Simulation summary

hexagonal BaCoO<sub>3</sub> | GGA-PBE | density of electronic states g(E) within roughly 0.4 eV on either side of the Fermi level 0.443 states/eV per atom | spin polarization P close to the Fermi level -75.27 % | largest atomic spin magnetic moment 0.777 μB [lab value: ordered moment = 0.53 μB (hexagonal, chains of face-sharing CoO6 octahedra, for Co, neutron powder diffraction)]
IrPtNi<sub>2</sub>Si<sub>4</sub> (Pm, #6), neutral nickel self-interstitial (Ni<sub>i</sub>), cell size N<sub>atoms</sub> = 32 | GGA-PBEsol | density of electronic states g(E) within roughly 0.4 eV on either side of the Fermi level 0.262 states/eV per atom
ordered CuSe<sub>0.5</sub>S<sub>1.5</sub> (Pm, #6) | GGA-PBE | density of electronic states g(E) within roughly 0.4 eV on either side of the Fermi level 0.453 states/eV per atom | enthalpy of mixing ΔH<sub>mix</sub> from the Pnnm end members CuS<sub>2</sub> and CuSe<sub>2</sub> 13.91 meV atom⁻¹
CoNi<sub>3</sub>Si<sub>4</sub> (Pm, #6), aluminum-on-nickel substitution (Al<sub>Ni</sub>) (site 2 of 3), doped with 16.7% aluminum, biaxially strained by +2% in the ordered crystal's own (100) plane | LDA | density of electronic states g(E) within roughly 0.4 eV on either side of the Fermi level 0.333 states/eV per atom
LaRu3Si2 (P6/mmm), Sb substituting for Si, 25% Sb | PBE+SOC (remark: doubtful: the average over energy may be far from the value at the Fermi level itself, and can even change the other way) | density of electronic states g(E) within roughly 0.4 eV on either side of the Fermi level 0.820 states/eV per atom
Ba<sub>2</sub>TiNbO<sub>6</sub> (P4/mmm, #123), neutral barium vacancy defect (Vac<sub>Ba</sub>), cell size N<sub>atoms</sub> = 30 | GGA-PBEsol (remark: doubtful: the average over energy may be far from the value at the Fermi level itself, and can even change the other way) | density of electronic states g(E) within roughly 0.4 eV on either side of the Fermi level 0.134 states/eV per atom
Zr3WMo2N6 (R3), Hf substituting for Zr (site 2 of 3), 11.1% Hf | GGA-PBEsol | density of electronic states g(E) within roughly 0.4 eV on either side of the Fermi level 0.262 states/eV per atom
fluorite-type Al2Cu (Fm-3m), neutral Al vacancy, 48-atom cell | r²SCAN (remark: doubtful) | density of electronic states g(E) within roughly 0.4 eV on either side of the Fermi level 0.326 states/eV per atom
TiMoS<sub>4</sub> (P-6m2, #187), scandium-on-titanium substitution (Sc<sub>Ti</sub>), substituted fraction x = 1/4 | revTPSS | density of electronic states g(E) within roughly 0.4 eV on either side of the Fermi level 0.168 states/eV per atom
SiSn (R3m) | GGA-PBEsol | density of electronic states g(E) within roughly 0.4 eV on either side of the Fermi level 0.107 states/eV per atom
PdAu (R-3m, #166) | r²SCAN (remark: doubtful) | density of electronic states g(E) within roughly 0.4 eV on either side of the Fermi level 0.594 states/eV per atom
ordered NaAlSi<sub>0.5</sub>Ge<sub>0.5</sub> (P4mm, #99) | GGA-PBE | density of electronic states g(E) within roughly 0.4 eV on either side of the Fermi level 0.160 states/eV per atom
WVN<sub>2</sub> (P6<sub>3</sub>/mmc, #194), neutral interstitial boron (B<sub>i</sub>), cell size N<sub>atoms</sub> = 32 | GGA-PBEsol | density of electronic states g(E) within roughly 0.4 eV on either side of the Fermi level 0.317 states/eV per atom
2H-TaS<sub>2</sub> (P6<sub>3</sub>/mmc, #194), bromine-on-sulfur substitution (Br<sub>S</sub>), substituted fraction x = 1/16 | rev-vdW-DF2 | density of electronic states g(E) within roughly 0.4 eV on either side of the Fermi level 0.523 states/eV per atom
RuCuAl4 (R-3m) | GGA-PBE | density of electronic states g(E) within roughly 0.4 eV on either side of the Fermi level 0.386 states/eV per atom
CsCl-type CoSi, platinum-on-cobalt substitution (Pt<sub>Co</sub>), Pt doping level: 12.5% | GGA-PBEsol | density of electronic states g(E) within roughly 0.4 eV on either side of the Fermi level 0.760 states/eV per atom | spin polarization P close to the Fermi level -27.42 % | net μ<sub>spin</sub> per cell 2.514 μB | largest atomic spin magnetic moment 0.404 μB
Mo<sub>3</sub>CrN<sub>4</sub> (P-3m1, #164) | r²SCAN | density of electronic states g(E) within roughly 0.4 eV on either side of the Fermi level 0.466 states/eV per atom
HfWCN (P3m1, #156), neutral interstitial hydrogen (H<sub>i</sub>), cell size N<sub>atoms</sub> = 36 | GGA-PBE | density of electronic states g(E) within roughly 0.4 eV on either side of the Fermi level 0.340 states/eV per atom
breithauptite (SbNi) (P63/mmc) | GGA-PBE | density of electronic states g(E) within roughly 0.4 eV on either side of the Fermi level 0.521 states/eV per atom
TiNbN<sub>2</sub> (Pmm2, #25), hafnium-on-niobium substitution (Hf<sub>Nb</sub>), substituted fraction x = 1/8 | GGA-PBE | density of electronic states g(E) within roughly 0.4 eV on either side of the Fermi level 0.589 states/eV per atom
NiAs-type ScTe (P63/mmc), S substituting for Te, under +1% of biaxial strain in the (0001) plane, 25% S | GGA-PBE | density of electronic states g(E) within roughly 0.4 eV on either side of the Fermi level 0.762 states/eV per atom
CuAg<sub>7</sub>Cd<sub>4</sub> (P-3m1, #164) | r²SCAN | density of electronic states g(E) within roughly 0.4 eV on either side of the Fermi level 0.324 states/eV per atom
ordered NiGe<sub>0.5</sub>Si<sub>0.5</sub> (P2<sub>1</sub>/m, #11), neutral nickel vacancy defect (Vac<sub>Ni</sub>) (site 1 of 2), cell size N<sub>atoms</sub> = 32 | GGA-PBE | density of electronic states g(E) within roughly 0.4 eV on either side of the Fermi level 0.327 states/eV per atom
LiMnAs (P4/nmm, #129), tin-on-arsenic substitution (Sn<sub>As</sub>), Sn doping level: 12.5% | GGA-PBEsol (remark: not the ground state) | density of electronic states g(E) within roughly 0.4 eV on either side of the Fermi level 0.622 states/eV per atom | spin polarization P close to the Fermi level -23.67 % | net μ<sub>spin</sub> per cell 15.86 μB | largest atomic spin magnetic moment 2.118 μB
hcp Os | optB88-vdW | density of electronic states g(E) within roughly 0.4 eV on either side of the Fermi level 0.613 states/eV per atom
NbSi3C4 (P3m1) | LDA | density of electronic states g(E) within roughly 0.4 eV on either side of the Fermi level 0.312 states/eV per atom
Fe7Ru (P-6m2), Mo substituting for Fe (site 3 of 3), 1 in 21 | GGA-PBEsol (remark: doubtful) | density of electronic states g(E) within roughly 0.4 eV on either side of the Fermi level 1.214 states/eV per atom
SrCo<sub>2</sub>P<sub>2</sub> (I4/mmm, #139) | PW91 | density of electronic states g(E) within roughly 0.4 eV on either side of the Fermi level 0.681 states/eV per atom | spin polarization P close to the Fermi level 19.20 % | largest atomic spin magnetic moment 0.355 μB
PdCo2IrSi8 (P2/m) | r2SCAN+rVV10 | density of electronic states g(E) within roughly 0.4 eV on either side of the Fermi level 0.247 states/eV per atom
TaTeF<sub>2</sub> (P4/mmm, #123) | rev-vdW-DF2 | density of electronic states g(E) within roughly 0.4 eV on either side of the Fermi level 0.526 states/eV per atom
A15 Nb<sub>3</sub>Ga, aluminum-on-gallium substitution (Al<sub>Ga</sub>), Al doping level: 25% | r²SCAN | density of electronic states g(E) within roughly 0.4 eV on either side of the Fermi level 1.193 states/eV per atom
LiFeP (P4/nmm, #129) | LDA | density of electronic states g(E) within roughly 0.4 eV on either side of the Fermi level 0.548 states/eV per atom